{"formula": "ScBiO2Te", "sg": "I4mm", "case": "-3% biaxial strain in the (110) plane", "xc": "PBEsol", "remark": "without LO-TO splitting", "highest phonon wavenumber at q = 0 (without LO–TO splitting) [cm-1]": 523}
{"formula": "In2PtLi", "sg": "Fm-3m", "xc": "PBE", "remark": "without LO-TO splitting", "highest phonon wavenumber at q = 0 (without LO–TO splitting) [cm-1]": 283}
{"formula": "LiBiO3 (lithium bismuthate)", "sg": "R-3c", "xc": "MACE-MPA-0+D3(BJ) (machine-learned potential)", "remark": "without LO-TO splitting", "highest phonon wavenumber at q = 0 (without LO–TO splitting) [cm-1]": 654}
{"formula": "tetragonal barium titanium oxide", "sg": "P4mm", "case": "-2% axial strain in the [100] direction", "xc": "PBEsol", "remark": "without LO-TO splitting", "highest phonon wavenumber at q = 0 (without LO–TO splitting) [cm-1]": 536, "expt.": "unstrained BaTiO3 (P4mm): highest zone-centre phonon 515 cm⁻¹ (single crystal, Raman)"}
{"formula": "MgBe2P2", "sg": "P-3m1", "case": "-2.4% uniaxial strain along [11-20]", "xc": "LDA", "remark": "without LO-TO splitting", "highest phonon wavenumber at q = 0 (without LO–TO splitting) [cm-1]": 557}
{"formula": "TaS2 (tantalum disulphide)", "case": "2D form", "xc": "r2SCAN", "remark": "without LO-TO splitting", "highest phonon wavenumber at q = 0 (without LO–TO splitting) [cm-1]": 375}
{"formula": "Ni2LaDyC4", "sg": "Amm2", "xc": "SevenNet-l3i5 (machine-learned potential)", "remark": "without LO-TO splitting", "highest phonon wavenumber at q = 0 (without LO–TO splitting) [cm-1]": 1341}
{"formula": "TiSi (titanium monosilicide)", "sg": "Fm-3m", "xc": "r2SCAN", "remark": "without LO-TO splitting", "highest phonon wavenumber at q = 0 (without LO–TO splitting) [cm-1]": 401}
{"formula": "Cd3SSeTe", "sg": "P3m1", "case": "+3% biaxial strain parallel to (0001)", "xc": "PET-OMat-S (machine-learned potential)", "remark": "without LO-TO splitting", "highest phonon wavenumber at q = 0 (without LO–TO splitting) [cm-1]": 248}
{"formula": "2H-tungsten(IV) selenide", "case": "-2.25% equibiaxial strain in (0001), other strain components zero", "xc": "rev-vdW-DF2", "remark": "without LO-TO splitting", "highest phonon wavenumber at q = 0 (without LO–TO splitting) [cm-1]": 307, "expt.": "unstrained WSe2 (P63/mmc): highest zone-centre phonon 310 cm⁻¹ (resonant Raman scattering)"}
{"formula": "AsSbSTe2", "sg": "R3m", "xc": "SevenNet-0+D3(BJ) (machine-learned potential)", "remark": "without LO-TO splitting", "highest phonon wavenumber at q = 0 (without LO–TO splitting) [cm-1]": 201}
{"formula": "HfI4 (hafnium iodide)", "sg": "P2/c", "xc": "PET-OMAD-S+D3(BJ) (machine-learned potential)", "remark": "without LO-TO splitting", "highest phonon wavenumber at q = 0 (without LO–TO splitting) [cm-1]": 187}